{"formula": "bridgmanite (magnesium metasilicate)", "sg": "Pnma", "case": "Ga incorporated on the Mg sublattice, 1 in 8", "xc": "HLE17", "net magnetic moment of the simulation cell (spin only) [μB]": 0.999, "max. atomic spin moment ms [μB]": 0.539}
{"formula": "C2 Cr1 Mo3 N2 (112̄0) surface", "sg": "P3m1", "case": "7.0 Å film", "xc": "r2SCAN meta-GGA", "remark": "doubtful", "net magnetization [Bohr magnetons per atom]": 0.15}
{"formula": "Fe5 Ge3", "sg": "C2/c", "xc": "r2SCAN meta-GGA", "cell parameter a [angstrom]": 10.78, "lattice constant b [angstrom]": 6.912, "lattice constant c [angstrom]": 6.429}
{"formula": "indium disilicate", "sg": "C2/m", "case": "Pt incorporated on the In sublattice, 1 in 6", "xc": "r2SCAN meta-GGA", "substitution energy E_sub [eV]": 5.22}
{"formula": "Ag1 Pd14 Sc1", "sg": "P4/mmm", "case": "neutral Sc antisite on the Pd site (site 3 of 5), 32-atom cell", "xc": "r2SCAN meta-GGA", "N(E) within ~0.4 eV of EF [states/eV per atom]": 0.972}
{"formula": "BaLaPd2Ga2", "sg": "P-3m1", "xc": "r2SCAN meta-GGA", "N(E) within ~0.4 eV of EF [states/eV per atom]": 0.792}
{"formula": "Cs5CuSb2", "sg": "R-3m", "case": "neutral Sb-on-Cu antisite, 32-atom cell", "xc": "HSE06 hybrid DFT", "calculated max. energy gap near EF [eV]": 1.238, "calculated E_LUMO − E_HOMO [eV]": 1.238}
{"formula": "Au5 Cu1 (110) surface", "sg": "P4/mmm", "case": "6.1 Å film", "xc": "r²SCAN+SOC", "surface energy σ [J/m^2]": 1.21}
{"formula": "Cu2 Ge1 Pd6 (101̄0) surface", "sg": "P6̄2m", "case": "6.3 Å film", "xc": "HSE06 hybrid DFT", "remark": "doubtful: it includes the strain energy of another functional's geometry", "surface energy σ [J/m^2]": 1.32}
{"formula": "Mo1 Ru6", "sg": "C2/m", "xc": "GGA-PBEsol", "cell volume per atom [Å^3/atom]": 13.7}
{"formula": "Hf2Ti3MoSi4", "sg": "Pm", "xc": "GGA-PBEsol", "formation energy per atom [eV/atom]": -0.80}
{"formula": "Ge2 N8 Si3 Sn1", "sg": "Imm2", "case": "neutral N vacancy (next to 2 Ge and 2 Si), 28-atom cell", "xc": "r²SCAN+rVV10", "calculated E_LUMO − E_HOMO [eV]": 0.000}
{"formula": "Ag15In4Sn", "sg": "P4/mmm", "xc": "r²SCAN+rVV10", "N(E) within ~0.4 eV of EF [states/eV per atom]": 0.286}
{"formula": "Ge2TeSSe2", "sg": "P21", "xc": "r²SCAN+D3(BJ)", "remark": "doubtful: it includes the strain energy of another functional's geometry", "formation energy per atom [eV/atom]": -0.25}
{"formula": "Ag2 La1 Pd5 (100) surface", "sg": "I4/mmm", "case": "8.3 Å film", "xc": "r2SCAN meta-GGA", "work function Φ [eV]": 4.04}
{"formula": "Ir1 Mo1", "sg": "Pmma", "xc": "MACE-MPA-0 (machine-learned potential)", "formation energy per atom [eV/atom]": -0.29}
{"formula": "Ac1 O6 Sc1 Te1 (112̄0) surface", "sg": "P312", "case": "5.4 Å film", "xc": "HISS", "ionization potential (IP) [eV]": 8.21}
{"formula": "Ba1 S3 Te1 (001) surface", "sg": "Pnma", "case": "16.5 Å film", "xc": "HSE06 hybrid DFT", "calculated energy gap [eV]": 2.82}
{"formula": "Cu1 Nb1 O3", "sg": "P1̄", "xc": "HSE06 hybrid DFT", "calculated energy gap [eV]": 2.32, "measured": "Cu1 Nb1 O3 (C2/m): band gap 2.0 eV (approximate value)"}
{"formula": "chalcopyrite CuAlS2", "sg": "I-42d", "case": "Fe substituting for Cu, 1 in 8", "xc": "HSE06 hybrid DFT", "calculated max. energy gap near EF [eV]": 1.912, "calculated E_LUMO − E_HOMO [eV]": 1.912, "net magnetic moment of the simulation cell (spin only) [μB]": 3, "max. atomic spin moment ms [μB]": 2.735, "measured": "undoped CuAlS2 (I-42d): band gap 3.46 eV"}
{"formula": "In1 Pd4 Y5", "sg": "P4/mmm", "xc": "r2SCAN meta-GGA", "cell parameter a [angstrom]": 3.529, "lattice constant c [angstrom]": 18.00, "ρ_calc [g/cm^3]": 7.298, "mean NN distance [angstrom]": 3.050, "shortest nearest-neighbor distance [angstrom]": 3.016}
{"formula": "Ca3 Cu1 Pd1 (010) surface", "sg": "P2₁/m", "case": "4.2 Å film", "xc": "GGA-PBEsol", "work function Φ [eV]": 2.73}
{"formula": "F4 H2 Sr1 Te1", "sg": "P1̄", "xc": "GGA-PBEsol", "ρ_calc [g/cm^3]": 2.799, "mean NN distance [angstrom]": 2.088, "cell parameter a [angstrom]": 6.251, "lattice constant b [angstrom]": 6.254, "lattice constant c [angstrom]": 6.257, "mean H NN distance [angstrom]": 2.005}
{"formula": "Ca2 O8 Ti3 (110) surface", "sg": "C2/m", "case": "15.7 Å film", "xc": "r²SCAN+D3(BJ)", "electron affinity (EA) [eV]": 3.14}